First-principles data

Crystal & Space group & Functional & Mean atomic volume [A^3/atom] & expt. \\
\hline
TaYC$_{2}$ & #166 & DFT (r2SCAN) & 13.2 & - \\
SnSr$_{3}$Se$_{4}$ & #25 & DFT (r2SCAN) & 30.4 & - \\
WK$_{2}$O$_{4}$ & #12 & DFT (r2SCAN) & 18.3 & volume 18.36 Å³/atom (diffraction) \\
Ga$_{3}$Fe$_{6}$Mn$_{3}$Ge$_{2}$ & #99 & DFT (r2SCAN) & 12.8 & - \\
Na$_{3}$B$_{7}$O$_{12}$ & #220 & DFT (r2SCAN) & 11.1 & Na3B7O12 (P-1): volume 10.55 Å³/atom (diffraction) \\
double perovskite WMgBa$_{2}$O$_{6}$ & #225 & DFT (r2SCAN) & 13.3 & volume 13.32 Å³/atom (diffraction) \\
ZrK$_{2}$Br$_{2}$Cl$_{4}$ & #12 & r2SCAN+rVV10 & 29.1 & - \\
InHf2SbO8 & C2/c & DFT (r2SCAN) & 12.2 & - \\
triclinic TaBiO$_{4}$ & - & DFT (r2SCAN) & 13.6 & TaBiO4 (Pnna): volume 13.72 Å³/atom (diffraction) \\
Sn$_{2}$Ni$_{6}$GeSi & #187 & DFT (r2SCAN) & 13.6 & - \\
Na3SmBr6 & R-3 & r2SCAN+rVV10 & 30.9 & - \\
SnLi$_{2}$TeO$_{6}$ & #34 & r2SCAN+rVV10 & 10.8 & volume 10.89 Å³/atom (diffraction) \\